First-principles data

| Crystal | Symmetry | Case | Functional | Result | observed |
|---|---|---|---|---|---|
| SrCa(CO3)2 | Pmc21 | - | HSE06 | calculated minimum vertical gap between the valence and conduction bands 6.85 eV | - |
| AgGa3As2Se2 | P-4m2 | - | r2SCAN+rVV10 | net magnetization 0.00 μ_B/atom | - |
| AcBiSe | I4/mmm | - | r2SCAN+rVV10 | V/N 31.7 Å³/atom | - |
| Zr3Fe4Sn4 | Pnma | (011) surface | r²SCAN | surface energy σ 1.46 J/m2 | - |
| CsAlO2 | Fd-3m | - | derived from AFQMC on cohesion (with the RPA's size correction) | correlation energy contribution to cohesion 1.76 eV/atom | - |
| CuSbSe | Pbcn | - | HSE06 | calculated bandgap 0.55 eV | - |
| B1 CaO | - | - | r²SCAN | crystallographic density D_x 3.39 g/cc; formation energy ΔE_cp relative to the most competing phases -968 meV atom⁻¹; energy of cohesion 5.68 eV/atom | density = 3.32 g/cm³ (theoretical density), cohesive energy = 5.505 eV per atom (experimental atomization energy per formula unit) |
| As4S3 | Pnma | - | HSE06+D3 | V/N 24.0 Å³/atom | volume = 26.28 Å³/atom (diffraction) |